Volume: calculated and measured

pyrochlore Cd2Re2O7: calculated: DFT-HSE06 12.1 Å³/atom; DFT (LDA) 11.83 Å³/atom; DFT-r2SCAN 12.17 Å³/atom; DFT-PBEsol 12.2 Å³/atom; PBE0 12.09 Å³/atom | lab: 12.13 Å³/atom (diffraction)
C10H22Cl4Se2Sn (C2/c): calculated: HSE06+D3 11.78 Å³/atom; rVV10 11.44 Å³/atom; r2SCAN+rVV10 11.23 Å³/atom; r2SCAN+D3(BJ) 11.42 Å³/atom; MACE-MPA-0+D3(BJ) (machine-learned potential) 12.67 Å³/atom | lab: 11.67 Å³/atom (120 K, diffraction)
CaScO(BO3) (Pnma): calculated: DFT-r2SCAN 11.53 Å³/atom | lab: 11.65 Å³/atom (296 K, diffraction)
KPO3 (P21/c): calculated: DFT-r2SCAN 15.89 Å³/atom | lab: 15.87 Å³/atom (diffraction)
Ni2HfGa (Fm-3m): calculated: DFT-HSE06 13.78 Å³/atom; PBE0 13.77 Å³/atom; DFT-PBE 14.11 Å³/atom; DFT-r2SCAN 13.66 Å³/atom; DFT (LDA) 13.09 Å³/atom | lab: 13.81 Å³/atom (diffraction)
C4H4Mo2N2O6 (Pbca): calculated: r2SCAN+rVV10 10.92 Å³/atom | lab: 10.90 Å³/atom (293 K, diffraction)
C4H6O5N6 (P21): calculated: r2SCAN+rVV10 9.43 Å³/atom | lab: 10.02 Å³/atom (173 K, diffraction)
Ce2Te7O17Br2 (P2/c): calculated: DFT-r2SCAN 18.14 Å³/atom | lab: 17.67 Å³/atom (100 K, diffraction)
BCl3 (P63/m): calculated: r2SCAN+rVV10 24.8 Å³/atom; WC 24.44 Å³/atom; rVV10 24.62 Å³/atom; PBEsol+D3(BJ) 24.3 Å³/atom; DFT-r2SCAN 27.75 Å³/atom | lab: 26.21 Å³/atom (diffraction)
C18H14CuN8 (P-1): calculated: r2SCAN+rVV10 10.6 Å³/atom | lab: 11.55 Å³/atom (293 K, diffraction)
Sm10S19 (P42/n): calculated: DFT-r2SCAN 21.59 Å³/atom | lab: 21.35 Å³/atom (diffraction)
Sr4NiRe2O12 (R-3m): calculated: r2SCAN+U 12.42 Å³/atom; DFT-r2SCAN 12.37 Å³/atom | lab: 12.41 Å³/atom (diffraction)
H-form P4O10: calculated: MACE-MPA-0 (a learned potential that was trained on PBE), at its own relaxed structure and not DFT's 18.08 Å³/atom; DFT (LDA) 13.45 Å³/atom; PBE0 18.28 Å³/atom; DFT-PBEsol 18.11 Å³/atom; RPBE 21.87 Å³/atom | lab: 14.59 Å³/atom (diffraction)
KCo(HCO2)3 (C2/c): calculated: r2SCAN+U 11.72 Å³/atom | lab: 11.75 Å³/atom (293 K, diffraction); 11.83 Å³/atom (293 K, diffraction)
PrGa2 (P6/mmm): calculated: DFT-r2SCAN 22.92 Å³/atom; DFT-PBE 23.2 Å³/atom | lab: 22.83 Å³/atom (diffraction)
Na2S·5H2O (Cmcm): calculated: DFT-r2SCAN 9.56 Å³/atom; r2SCAN+rVV10 9.37 Å³/atom | lab: 9.79 Å³/atom (diffraction)